crystal & symmetry & case & theory & remark & result & expt. \\
\hline
CaRuO3 & Pnma & -0.8% uniaxial strain along [100] & PBEsol & - & volume 11 Å³ per atom & unstrained CaRuO3 (Pnma): volume 11.29 Å³/atom (diffraction) \\
intermetallic SrMg₃ & P6₃/mmc, #194 & biaxially strained by +0.75% in the (0001) plane & PBEsol & doubtful & energy relative to the unstrained cell 0.356 meV/atom & - \\
HfW3C2 & P63/mmc & -1% biaxial strain in the (0001) plane & PBEsol & - & strain normal to the (0001) plane 0.975 % & - \\
intermetallic RbZn₂Al₂ & I4/mmm, #139 & - & LDA & - & volume 22 Å³ per atom & - \\
CGeHf₂ & Imm2, #44 & - & LDA & - & density of states within about 0.2 eV of the Fermi level 0.698 states/eV per atom; mean Fermi velocity 3.363 10⁵ m/s & - \\
BaSr2O3 & P-3m1 & P3m1 order with 33% unlike pairs & PBEsol & - & calculated band gap 2.7 eV & - \\
B₂Ba₂HgO₆ & R3̄m, #166 & under 12 GPa pressure & HSE06@PBE & - & calculated band gap 3.6 eV & - \\
potassium barium vanadium oxide (KBa₂V₂O₇) & I4mm, #107 & - & PBE+U & - & net magnetic moment 0.1 μB per atom & - \\
rocksalt PbTe & - & - & PBE & - & formation energy -0.4 eV per atom & formation enthalpy -70.2 kJ/mol (NaCl type (B1), 298 K) \\
ordered SnS₁.₅Se₀.₅ & P3m1, #156 & - & PBEsol+D3(BJ) & - & calculated band gap 0.8 eV & - \\
Ge3N4 & P31c & - & PBE & doubtful: it includes the strain energy of another functional's geometry & formation energy 0.0 eV per atom & Ge3N4 (phase not stated): formation enthalpy -15.1 kcal/mol, or -0.0935 eV/atom (298 K) \\
ordered Ta₀.₅Nb₀.₅As₀.₂₅P₀.₇₅ & C2, #5 & - & PET-OMAD-S (machine-learned potential) & - & volume 16 Å³ per atom & - \\
WO3 & Pm-3m & -1% biaxial strain in the (110) plane & PBE & - & lowest optical phonon at the zone centre (negative if imaginary) -291.7 cm⁻¹ & - \\
intermetallic NbMo₂ & P3̄m1, #164 & in the WMo₂ lattice & PBEsol & - & mean distance to the nearest neighbour 2.714 Å; mean distance from the Nb site to its 8 nearest neighbours 2.721 Å & - \\
Al₂Ga₄N₃P₃ & P3m1, #156 & biaxially strained by -1% in the (0001) plane & PBEsol & - & lattice constant a 3.445 Å; lattice constant c 17.40 Å; density 4.343 g/cm³; mean distance to the nearest neighbour 2.057 Å; shortest distance from Al to its first shell of neighbours 1.889 Å; longest distance from Al to its first shell of neighbours 2.047 Å & - \\
gallium aluminum tungsten oxide (GaAlWO₆) & P4̄2₁m, #113 & - & SevenNet-0+D3(BJ) (machine-learned potential) & - & elastic constant C44 93.44 GPa & - \\
rubidium palladium selenide (Rb₂Pd₃Se₄) & Fddd, #70 & biaxially strained by -0.75% in the (001) plane & PBEsol & - & energy relative to the unstrained cell 0.579 meV/atom; mean in-plane stress, positive in tension -0.451 GPa & - \\
ordered RbCaAs₀.₅Sb₀.₅ & P4mm, #99 & biaxially strained by +1% in the (001) plane & MACE-MPA-0 (machine-learned potential) & without LO-TO splitting & highest zone-center phonon frequency 186 cm⁻¹ & - \\
ruthenium rhodium nitride (Ru₃RhN) & Pm3̄m, #221 & - & PBE & - & density of states within about 0.2 eV of the Fermi level 0.967 states/eV per atom; shear modulus (Hill average) 136.9 GPa; Young's modulus (Hill average) 353.4 GPa; elastic constant C11 520.9 GPa; elastic constant C12 161.3 GPa; elastic constant C44 114.0 GPa & - \\
magnesium iron fluoride (Mg₃FeF₈) & Cmmm, #65 & sheared by +3.6% between the [010] and [100] axes & LDA & - & largest spin moment on one atom 3.528 μB & - \\
intermetallic NbRuCoAl & P4mm, #99 & +2% [001] uniaxial strain & r2SCAN & - & density of states within about 0.2 eV of the Fermi level 0.763 states/eV per atom; mean Fermi velocity 2.840 10⁵ m/s; energy relative to the unstrained cell 4.846 meV/atom; uniaxial stress, positive in tension 5.223 GPa & - \\
ordered NiGe₀.₅Si₀.₅ & Pmc2₁, #26 & under uniaxial strain of -1.5% in the [010] direction, other dimensions fixed & PBEsol & - & density of states within about 0.2 eV of the Fermi level 0.262 states/eV per atom; energy relative to the unstrained cell 2.002 meV/atom; uniaxial stress, positive in tension -3.399 GPa & - \\
cadmium manganese sulfide (CdMnS₂) & Cm, #8 & - & PBE & - & net magnetic moment 1.2 μB per atom & - \\
HgZnS2 & P3m1 & +6.75% shear strain between [1-100] and [11-20] & Stillinger-Weber (force field) & - & energy relative to the unstrained cell 9.428 meV/atom; shear stress 1.884 GPa & - \\
PbSb2O6-type SrSb2O6 & P-31m & -1% uniaxial strain along [0001] & PBEsol & - & lattice constant a 5.313 Å; lattice constant c 5.325 Å; density 5.448 g/cm³; mean distance to the nearest neighbour 2.065 Å; shortest distance from O to its first shell of neighbours 2.006 Å; longest distance from O to its first shell of neighbours 2.006 Å & unstrained SrSb2O6 (P-31m): a = 5.272, c = 5.366 Å \\
intermetallic Au₂CuInSn & P3m1, #156 & - & PBE & - & density of states within about 0.2 eV of the Fermi level 0.344 states/eV per atom & - \\
lanthanum bismuth iron oxide (LaBiFe₂O₆) & R3, #146 & - & PET-OMat-S (machine-learned potential) & - & bulk modulus 120 GPa & - \\
cobalt platinum silicide (Co₃PtSi₄) & R3, #146 & - & PET-OMat-S (machine-learned potential) & - & shear modulus (Hill average) 75.09 GPa; Young's modulus (Hill average) 200.9 GPa; elastic constant C11 306.3 GPa; elastic constant C12 154.4 GPa; elastic constant C13 146.4 GPa; elastic constant C33 348.2 GPa & - \\
CLuRe₂Si & Cmcm, #63 & in the LaRe₂SiC lattice & PBE & - & density of states within about 0.2 eV of the Fermi level 0.487 states/eV per atom & - \\
hafnium germanide (Hf₃Ge₂) & P4/mbm, #127 & - & rSCAN & - & density of states within about 0.2 eV of the Fermi level 0.611 states/eV per atom & - \\
CMg₃Te & Pm3̄m, #221 & biaxially strained by +1.2% in the (001) plane & PBEsol & - & energy relative to the unstrained cell 2.263 meV/atom; mean in-plane stress, positive in tension 1.684 GPa & - \\
ordered ScSbSe₀.₅S₀.₅Te₂ & Imm2, #44 & - & PBE & - & formation energy -0.5 eV per atom & - \\